At the DFT-PBEsol level, CuMoO₄-III (-4.5% isotropic strain within the (010) plane) (remark: not the ground state; doubtful: two programs disagree under PBEsol) shows a density of states within about 0.4 eV of the Fermi level of 0.366 states/eV per atom, a largest spin moment on one atom of 0.000 μB and an energy relative to the unstrained cell of 26.86 meV/atom.

At the rVV10 level, Ti3WSSe7 (space group Pm) shows a density of states within about 0.4 eV of the Fermi level of 0.562 states/eV per atom.

At the DFT-HSE06 level, Rh6Cu3SnSi2 (space group Immm) shows a density of states within about 0.4 eV of the Fermi level of 0.278 states/eV per atom and an energy of mixing from Rh2CuSi and Rh2CuSn in the Fm-3m structure of 12.17 meV/atom.

According to DFT (LDA), η-Mn3N2 (space group I4/mmm) has a density of states within about 0.4 eV of the Fermi level of 0.457 states/eV per atom and a largest spin moment on one atom of 3.508 μB. Experiment gives it an ordered moment of 3.4 μB (for Mn, 11 K, neutron powder diffraction).

According to DFT-PBEsol, ZrVGe (space group No. 129) has a density of states within about 0.4 eV of the Fermi level of 0.503 states/eV per atom and a highest zone-centre vibration of the computed cell of 314.7 cm⁻¹.

According to r²SCAN+SOC, W₂Nb₄C₅Si (space group No. 156) has a density of states within about 0.4 eV of the Fermi level of 0.511 states/eV per atom.

At the HISS level, Hf₃ZrGe₄Sb₄ (space group No. 107) shows a density of states within about 0.4 eV of the Fermi level of 0.262 states/eV per atom.

According to optB86b-vdW, Ta₂V₂AlSn (space group No. 12) has a density of states within about 0.4 eV of the Fermi level of 0.836 states/eV per atom.